DFT results

r2SCAN+rVV10 run on ordered Cd0.5Zn0.5Te(210) surface (Pna21) finished: surface energy = 0.4 J/m²
r²SCAN run on WSi2P4 (R3m) finished: volume = 19 Å³ per atom
r²SCAN run on ruthenium silicide (RuSi2) (I4/mmm) finished: net moment = 0.0 μB per atom
r2SCAN, with a whole hole run on HfMo2O8 (P63/m), element: O, hole: whole finished: first inflection of the O K edge with a whole hole = 530.7 eV, first peak of the O K edge with a whole hole = 531.4 eV, cross-section at the first peak of the O K edge with a whole hole = 0.971 Mb, tallest peak of the O K edge with a whole hole = 533.1 eV
r2SCAN+rVV10 run on gold dioxide(201) surface (Pnma) finished: work function = 6.0 eV
r²SCAN run on Ta2Nb2PbSe (Pmma) finished: net moment = 0.0 μB per atom
r2SCAN+rVV10 run on 2H-tantalum(IV) sulfide(0001) surface finished: work function = 6.0 eV [expt.: TaS2 (P63/mmc): work function 5.6 eV]
r²SCAN run on Li2PtSi (F-43m) finished: energy of formation = -0.7 eV per atom